DFT results

FeCo<sub>3</sub>Pt (space group P2<sub>1</sub>/m, No. 11), at a pressure of 12 GPa / PBEsol / atomic volume: 11.1 Å3/atom
PtTe2 (space group P-3m1), -1% biaxial strain in the (0001) plane / revTPSS / atomic volume: 24.6 Å3/atom; vs experiment: unstrained PtTe2 (P-3m1): volume 24.43 Å³/atom (diffraction)
Sr<sub>3</sub>MoO<sub>6</sub> (space group P2<sub>1</sub>/c, No. 14) / PBEsol / atomic volume: 14.5 Å3/atom
MgBi2O6 (space group P42/mnm), -1% biaxial strain in the (001) plane / PBEsol / atomic volume: 12.7 Å3/atom
Ba<sub>2</sub>CdSeO<sub>6</sub> (space group Fm-3m, No. 225) / vdW-DF3-opt2 / atomic volume: 13.9 Å3/atom
LaPtPd<sub>2</sub>Ga<sub>2</sub> (space group Cmmm, No. 65), (010) in-plane biaxial strain of -2.4% / r2SCAN / atomic volume: 17.8 Å3/atom
PbSnZnTe<sub>3</sub> (space group I4mm, No. 107) / r²SCAN+SOC / atomic volume: 30.8 Å3/atom
AgCu<sub>3</sub>S<sub>2</sub> (space group R-3m, No. 166) / r2SCAN / atomic volume: 15.9 Å3/atom